Computed values

DFT-r2SCAN gives tetragonal BiSn (I-4m2, No. 119) (+3.6% biaxial strain in the (100) plane) a lowest optical phonon at the zone centre (negative if imaginary) of 39.96 cm⁻¹. SevenNet-0 (machine-learned potential) predicts that Fe4C2AsCl (P-6m2) has a lowest optical phonon at the zone centre (negative if imaginary) of -155.5 cm⁻¹. AM05 predicts that trigonal Al2NP (P3m1, No. 156) (-1% biaxial strain in the (0001) plane) has a lowest optical phonon at the zone centre (negative if imaginary) of 145.1 cm⁻¹. GFN1-xTB (tight binding) predicts that rhombohedral B5N3P2 (R3m, No. 160) has a lowest optical phonon at the zone centre (negative if imaginary) of 166.3 cm⁻¹. DFT-PBE gives rhombohedral ZnCdO2 (R3m, No. 160) (+3% uniaxial strain along [0001], other dimensions held) a lowest optical phonon at the zone centre (negative if imaginary) of 68.92 cm⁻¹. vdW-DF2 predicts that rock-salt ZrN (Fm-3m, No. 225) (+1.5% biaxial strain in the (001) plane) has a lowest optical phonon at the zone centre (negative if imaginary) of 399.5 cm⁻¹. DFT-PBEsol gives ilmenite-type TaLiO3 a lowest optical phonon at the zone centre (negative if imaginary) of 116.0 cm⁻¹. RPBE gives Sc3LaB (Pm-3m) a lowest optical phonon at the zone centre (negative if imaginary) of 46.86 cm⁻¹. PET-OMat-S (machine-learned potential) predicts that AgCuN (P63/mmc) has a lowest optical phonon at the zone centre (negative if imaginary) of 37.58 cm⁻¹. SevenNet-0 (machine-learned potential) predicts that cubic In4Pt (Im-3m, No. 229) has a lowest optical phonon at the zone centre (negative if imaginary) of -29.45 cm⁻¹. PET-OMat-S (machine-learned potential) predicts that tetragonal AlScN2 (P4/mmm, No. 123) has a lowest optical phonon at the zone centre (negative if imaginary) of 144.6 cm⁻¹. DFT (LDA) gives w-BN (+3% biaxial strain in the (0001) plane, other dimensions held) a lowest optical phonon at the zone centre (negative if imaginary) of 471.3 cm⁻¹ and a mean electronic relative permittivity of 4.625. In experiments on unstrained BN (F-43m), the electronic permittivity is 4.46.